{"formula": "Nb₂TiTaO₈ (niobium titanium tantalum oxide)", "sg": "Pmmm", "xc": "PBE", "electronic density of states near the Fermi level (within about 0.4 eV) [states/eV per atom]": 0.491}
{"formula": "L12 Ni₃Fe", "sg": "Pm3̄m", "case": "+2.4% (001) biaxial strain", "xc": "CHGNet 0.3.0 (machine-learned potential)", "V/N [Å^3/atom]": 11.1, "experimental value": "unstrained Ni3Fe (Pm-3m): volume = 11.14 Å³/atom (diffraction)"}
{"formula": "TaZrC₂ (tantalum zirconium carbide)", "sg": "R3̄m", "xc": "MACE-MPA-0 (machine-learned potential)", "V/N [Å^3/atom]": 12.1}
{"formula": "intermetallic Ti₂TaRu₃", "sg": "Cmmm", "xc": "PET-OMAD-S (machine-learned potential)", "remark": "without LO-TO splitting", "highest phonon wavenumber at q = 0 (without LO–TO splitting) [cm^-1]": 310}
{"formula": "AlB₅N₆", "sg": "Amm2", "case": "external pressure of 4 GPa", "xc": "rev-vdW-DF2", "calculated Eg [eV]": 1.84}
{"formula": "intermetallic TiTaRu₂", "sg": "Fm3̄m", "xc": "PBEsol", "mean Fermi velocity ⟨vF⟩ [10⁵ m/s]": 3.347}
{"formula": "intermetallic PbAl", "sg": "R3̄m", "xc": "PBEsol", "V/N [Å^3/atom]": 24.5}
{"formula": "intermetallic Mn₃Ru₃Sn₂", "sg": "P4mm", "xc": "r²SCAN", "total magnetic moment per atom [μB per atom]": 1.45}
{"formula": "V₄FeS₈ (vanadium iron sulfide)", "sg": "F4̄3m", "xc": "PBEsol", "V/N [Å^3/atom]": 16.3}
{"formula": "C", "case": "ultrathin sheet, uniaxial ΔL/L0 = +1.5% along the in-plane direction orthogonal to a shortest lattice vector", "xc": "PBEsol", "VBM depth below vacuum [eV]": 4.37}
{"formula": "GeSi₄", "sg": "R3m", "case": "ε_[112̄0] = -1.5%, uniaxial", "xc": "GFN1-xTB (tight binding)", "E_strained − E_unstrained [meV/atom]": 1.921, "σ (uniaxial, tension positive) [GPa]": -1.839}
{"formula": "Cd₆S₂Se₃Te", "sg": "P3m1", "xc": "r²SCAN", "V/N [Å^3/atom]": 28.7}
{"formula": "ZrTiO₄ (zirconium titanium oxide)", "sg": "P4̄m2", "xc": "LAK", "calculated direct gap Eg,dir [eV]": 3.018, "experimental value": "ZrTiO4 (alloy, Pbcn): band gap = 3.65 eV (diffuse reflectance at room temperature)"}
{"formula": "Na2BiSbO6", "sg": "R3", "case": "-1% biaxial strain in the (0001) plane", "xc": "MACE-MPA-0 (machine-learned potential)", "E_strained − E_unstrained [meV/atom]": 2.065, "direction-averaged in-plane stress σip (positive for tension) [GPa]": -2.381}
{"formula": "intermetallic TiMoRu₂", "sg": "P4/mmm", "xc": "MS2", "V/N [Å^3/atom]": 14.4}
{"formula": "ThO₂ (thorium oxide)", "sg": "Fm3̄m", "case": "+5.4% [001]/[110] shear strain", "xc": "PBEsol", "remark": "without LO-TO splitting", "highest phonon wavenumber at q = 0 (without LO–TO splitting) [cm^-1]": 457, "experimental value": "unstrained ThO2 (Fm-3m): highest zone-centre phonon = 465.7 cm⁻¹ (Raman)"}
{"formula": "wurtzite ZnS", "sg": "P63mc", "case": "+2% biaxial strain in the (0001) plane", "xc": "r²SCAN", "E_strained − E_unstrained [meV/atom]": 7.108, "direction-averaged in-plane stress σip (positive for tension) [GPa]": 3.025}
{"formula": "intermetallic FePt₂Ni", "sg": "P4/mmm", "case": "+0.75% [100]/[001] shear strain", "xc": "EAM (force field)", "E_strained − E_unstrained [meV/atom]": 0.195, "shear stress [GPa]": 0.654}
{"formula": "intermetallic Ru₂PtNi", "sg": "P3m1", "xc": "PET-OMat-S (machine-learned potential)", "lowest Γ-point phonon frequency excluding acoustic modes (imaginary reported as negative) [cm^-1]": 71.53}
{"formula": "anyuiite (AuPb₂)", "xc": "WC", "electronic density of states near the Fermi level (within about 0.2 eV) [states/eV per atom]": 0.382}
{"formula": "KErH₂ (potassium erbium hydride)", "sg": "P3̄m1", "xc": "r²SCAN", "total magnetic moment per atom [μB per atom]": 0.76}
{"formula": "SnSi2C3", "sg": "I-4m2", "case": "-2.4% biaxial strain in the (001) plane", "xc": "PBEsol", "remark": "doubtful", "directional harmonic mean hole mass ⟨1/mh*⟩⁻¹ [m₀]": 0.441}
{"formula": "GeCr₂SiTe₆", "sg": "R3", "case": "+2.25% [11̄00]/[112̄0] shear strain", "xc": "r²SCAN+rVV10", "maximum atom-resolved spin moment [μB]": 3.240}
{"formula": "Mg₅ZnO₆ (magnesium zinc oxide)", "sg": "Cmmm", "case": "+1% equibiaxial strain in (001), other strain components zero", "xc": "PBEsol", "E_strained − E_unstrained [meV/atom]": 1.978, "direction-averaged in-plane stress σip (positive for tension) [GPa]": 3.681}
{"formula": "MgMnSe₂ (magnesium manganese selenide)", "sg": "P4̄m2", "xc": "PBE+U", "V/N [Å^3/atom]": 27.0}
{"formula": "Sb₂Se₃", "case": "ultrathin sheet", "xc": "HSE06", "calculated Eg [eV]": 0.95}
{"formula": "YNbO4", "sg": "P2/c", "case": "+2.4% biaxial strain in the (001) plane", "xc": "PET-MAD-S 1.6 (machine-learned potential)", "E_strained − E_unstrained [meV/atom]": 11.20, "direction-averaged in-plane stress σip (positive for tension) [GPa]": 5.780}
{"formula": "CdMg₄S₄Te", "sg": "R3m", "xc": "PBEsol+D3(BJ)", "V/N [Å^3/atom]": 24.5}
{"formula": "Ca2ZrHfO6", "sg": "P4mm", "xc": "SCAN", "remark": "doubtful", "directional harmonic mean hole mass ⟨1/mh*⟩⁻¹ [m₀]": 1.636}
{"formula": "TlCuZrN₂ (thallium copper zirconium nitride)", "sg": "P4̄m2", "xc": "PET-OMat-S (machine-learned potential)", "second-order elastic constant C11 [GPa]": 134.0, "second-order elastic constant C12 [GPa]": 93.27, "second-order elastic constant C13 [GPa]": 25.93, "second-order elastic constant C33 [GPa]": 66.45, "second-order elastic constant C44 [GPa]": -5.45}
{"formula": "Ta₂Nb₂CuAgAl₁₀", "sg": "I4/mmm", "case": "+2% (001) biaxial strain", "xc": "PBE", "lattice constant a [Å]": 5.592, "c-axis length [Å]": 17.05, "density [g/cm^3]": 6.162, "average distance from each atom to its closest neighbor [Å]": 2.779, "shortest bond length from Nb to its first coordination sphere [Å]": 2.796, "largest Nb–ligand distance in the first coordination shell [Å]": 2.970}
{"formula": "Hg₂SeTe", "sg": "P4̄m2", "xc": "PBE+D3", "V/N [Å^3/atom]": 32.2}